Computed values

| crystal | symmetry | case | functional | computed E$_g$ [eV] | lab value |
|---|---|---|---|---|---|
| K$_3$GaH$_6$ | Fm$\bar{3}$m, #225 | - | HSE12s | 2.74 | - |
| Y$_3$Pd$_2$ | P4/mbm, #127 | (100) face, t$_{film}$ = 7.7 Å | DFT (r2SCAN) | 0.00 | - |
| Zn$_2$SnSe$_4$ | P$\bar{4}$2m, #111 | - | HSEsol | 1.37 | - |
| Zr$_2$Nb$_3$MoN$_6$ | Amm2, #38 | - | r2SCAN+SOC | 0.00 | - |
| Ba$_2$Zn | I4/mmm, #139 | (110) face, t$_{film}$ = 14.3 Å | MS1 | 0.00 | - |
| La2Rh2Pd | P4/mbm | (101) surface, 3.4 Å film | hybrid DFT (HSE06) | 0.00 | - |
| Cu4In4TeSe3S4 | P1 | - | hybrid DFT (HSE06) | 0.55 | - |
| MgLaPd$_2$Zn | I$\bar{4}$m2, #119 | (100) face, t$_{film}$ = 4.0 Å | DFT (PBEsol) | 0.00 | - |
| CrAl12 | - | (001) film, about 8 Å thick | hybrid DFT (HSE06) | 0.00 | - |
| TaNb$_2$Ru$_5$ | Pbam, #55 | (100) face, t$_{film}$ = 8.1 Å | hybrid DFT (HSE06) | 0.00 | - |
| BaAu$_2$SnSe$_4$ | I222, #23 | - | mTASK | 1.89 | - |
| Y$_5$Bi$_4$S | I4/m, #87 | (001) face, t$_{film}$ = 9.2 Å | HSE03 | 0.00 | - |
| BaZnSe2 | P42/m | - | DFT (r2SCAN) | 2.32 | - |
| rhombohedral barium cerate | - | (11$\bar{2}$0) face, t$_{film}$ = 12.5 Å | DFT (PBEsol) | 2.07 | bulk BaCeO3 (Pnma): optical gap = 4.1 eV (at an unstated temperature, by optical absorption spectroscopy) |
| V$_5$Cu | Cmmm, #65 | - | r2SCAN+rVV10 | 0.00 | - |
| CsO2Cl | Cmcm | (100) surface, 16.2 Å film | DFT (PBEsol) | 2.34 | - |